First-principles data

With DD-r²SCANH, we obtain for YNbO4 (P2/c) a calculated bandgap energy of 5.80 eV. In the lab, YNbO4 (monoclinic fergusonite, C2/c) shows a band gap of 4.56 eV (powder, 300 K, diffuse reflectance). With r²SCAN+rVV10+SOC, we obtain for ordered Ba$_{0.5}$Sr$_{0.5}$Sc$_2$InGa (Amm2, #38) a calculated bandgap energy of 0.00 eV. With r²SCAN+D3(BJ), we obtain for As$_4$Se$_3$ (R$\bar{3}$m, #166) (+1.5% uniaxial strain along [1-100], other dimensions held) a calculated bandgap energy of 0.00 eV. Calculations on AgPS (Pnma, #62) (at 1.5 GPa) with LDA yield a calculated bandgap energy of 0.00 eV. Calculations on LiLuTe$_2$ (P$\bar{3}$m1, #164) with HSE06 yield a calculated bandgap energy of 1.70 eV. With PBEsol+SOC, we obtain for TaRu$_2$Al (I$\bar{4}$m2, #119) a calculated bandgap energy of 0.00 eV. With HSE12, we obtain for Co$_3$Al$_2$Si (P4/mmm, #123) a calculated bandgap energy of 0.00 eV. With GW (G₀W₀@HSE06), we obtain for BaS (P6$_3$/mmc, #194) a calculated bandgap energy of 3.57 eV. Measurements on BaS (Fm-3m) find a band gap of 3.78 eV. With vdW-DF-cx, we obtain for AgHg$_2$GaO$_4$ (I$\bar{4}$2m, #121) (remark: doubtful: it relaxed to a cell whose proportions differ from the given one's by over 8%) a calculated bandgap energy of 0.00 eV. With WC, we obtain for CaMg$_2$Sb$_2$ (P$\bar{3}$m1, #164) (+3% biaxial strain in the (0001) plane, other dimensions held) a calculated bandgap energy of 0.56 eV. With GW (G₀W₀@r²SCAN), we obtain for Cd$_3$Zn$_4$Se$_7$ (R3m, #160) a calculated bandgap energy of 1.76 eV. With DD-r²SCANH, we obtain for Cs$_3$Au$_2$Cl (Immm, #71) a calculated bandgap energy of 4.15 eV. Calculations on TiCu$_2$ (P6/mmm, #191) with HSEsol yield a calculated bandgap energy of 0.00 eV. With LDA, we obtain for TiC (P$\bar{6}$m2, #187) a calculated bandgap energy of 0.00 eV. With HSEsol, we obtain for Ti2Pd2GeSi (R3m) (+2.4% biaxial strain in the (0001) plane, other dimensions held) a calculated bandgap energy of 0.88 eV. Calculations on K$_3$Ag$_3$P$_2$ (R$\bar{3}$m, #166) with HSE06 yield a calculated bandgap energy of 1.81 eV. Calculations on Ba$_3$SnS$_4$ (Pmm2, #25) (at 8 GPa) with r²SCAN+SOC yield a calculated bandgap energy of 1.11 eV. Calculations on ordered GaAlTe$_{1.5}$Se$_{1.5}$ (Cm, #8) with DD-PBE0 yield a calculated bandgap energy of 1.41 eV. Calculations on SrNbNO$_2$ (P4mm, #99) with TPSSh yield a calculated bandgap energy of 2.64 eV. Experimentally, SrNbNO2 (alloy, I4/mcm) has a band gap of 1.9 eV (optical absorption edge). Calculations on NiCo$_2$Sn$_2$ (P3m1, #156) with HSE03 yield a calculated bandgap energy of 0.00 eV. Calculations on Rb$_2$HfCl$_6$ (P$\bar{3}$m1, #164) with GW (G₀W₀@HSE06) yield a calculated bandgap energy of 7.30 eV. With HSE06, we obtain for ordered Na$_{0.5}$Li$_{0.5}$SnF$_3$ (R3, #146) a calculated bandgap energy of 5.13 eV. Calculations on Sn$_7$Se$_5$Te$_2$ (R$\bar{3}$m, #166) with HISS yield a calculated bandgap energy of 0.00 eV. Calculations on ordered Si$_{0.5}$Ge$_{0.5}$O$_2$ (Cc, #9) (+0.8% biaxial strain in the (001) plane) with HSE06 yield a calculated bandgap energy of 6.63 eV.